Formula, Symmetry, System, lab value, Theory, Remark, Result
LuOs2Al2B, "P4/mmm, No. 123", -, -, DFT (PBEsol), doubtful, D_calc 11.11 g cm⁻³; avg. NN distance rNN 2.317 Å; c lattice constant 5.341 Å; mean distance d_avg of the 2 nearest atoms from the Lu site 2.670 Å
MgGa2Se2Te2, C2, -1% biaxial strain in the (100) plane, -, DFT (r2SCAN), without LO-TO splitting, ω_max(Γ) 272 1/cm
InGa7P8, "R3m, No. 160", -, -, DFT (PBEsol), -, formation energy per atom -0.37 eV per atom
TiSiC2, "P-4m2, No. 115", -, -, mBJ, -, CBM effective mass 0.62 m_0
TiMoS3Te, "P3m1, No. 156", -, -, r2SCAN+rVV10, without LO-TO splitting, ω_max(Γ) 402 1/cm
GaAl2N3, "Imm2, No. 44", -, "GaAl2N3 (alloy, P63mc): band gap = 4.87 eV (film, optical transmittance and reflectance)", WC, -, calculated energy band gap 3.23 eV
AuAlS2, "Pccm, No. 49", -, -, PET-OMat-S+D3(BJ) (machine-learned potential), without LO-TO splitting, ω_max(Γ) 503 1/cm
TlCu2Bi, "Pmmn, No. 59", -, -, PET-OMat-S (machine-learned potential), -, formation energy per atom 0.17 eV per atom
MgGa2GeN4, "Pm, No. 6", -, -, DFT-LDA, -, hole effective mass (harmonic mean over directions) 1.214 m_0
Ti2NbAl5, "Pmmm, No. 47", -, -, DFT (r2SCAN), -, mean atomic volume 15.9 Å³/atom
MgGe2S2Se, "I4/mmm, No. 139", -, -, hybrid DFT (HSE06), -, mean atomic volume 19.9 Å³/atom
RhSn2, "I4/mcm, No. 140", +2% isotropic strain within the (001) plane, unstrained RhSn2 (I4/mcm): volume = 19.37 Å³/atom (diffraction), hybrid DFT (HSE06), -, mean atomic volume 19.9 Å³/atom
HfZrRu2Bi2, "P-4m2, No. 115", -, -, hybrid DFT (HSE06), -, density of states within about 0.2 eV of the Fermi energy 0.987 states/eV per atom
CdSn3S4, "P4/mmm, No. 123", in the unit cell of CdSn3Se4, -, DFT (PBEsol), -, lowest q = 0 optical phonon frequency ν_opt (minus sign if imaginary) -109.1 1/cm
ZrInGa2, "I-4m2, No. 119", -, -, rev-vdW-DF2, -, mean atomic volume 19.2 Å³/atom
Cu2CdGeTe4, "I-42m, No. 121", uniaxially strained by +1.6% along [001], -, DFT (PBEsol), -, mean atomic volume 28.0 Å³/atom
Ta2Ge, I4/mmm, -, -, r2SCAN+SOC, -, density of states within about 0.2 eV of the Fermi energy 0.400 states/eV per atom; mean magnitude of the group velocity on the Fermi surface 5.624 10⁵ m/s
MnFeF6, "R-3, No. 148", -, -, DFT (r2SCAN), not the ground state, density of states within about 0.2 eV of the Fermi energy 0.330 states/eV per atom; spin polarisation near the Fermi level 99.36 %; maximum local spin moment 4.127 μ_B
diamond-structure Pb, -, -, Pb (Fm-3m): volume = 30.32 Å³/atom (diffraction), SG4, -, mean atomic volume 41.2 Å³/atom
Ti2Ru3IrAl2, "I-4m2, No. 119", -, -, DFT (PBEsol), -, mean atomic volume 13.7 Å³/atom
CsLaSeTe, "R3m, No. 160", -, -, PET-OMAD-S (machine-learned potential), -, mean atomic volume 38.1 Å³/atom
YLiS2, P2/m, -, -, DFT (PBEsol), -, static relative permittivity 12.8
Sr2HgO2Br2, "C2/m, No. 12", -, -, DFT (PBEsol), -, lowest q = 0 optical phonon frequency ν_opt (minus sign if imaginary) 55.50 1/cm; average ε∞ 4.028; isotropically averaged refractive index n(λ → ∞) 2.007
corundum Ir2O3, -, -, -, DFT (PBEsol), -, Debye temperature from elastic constants 401.6 K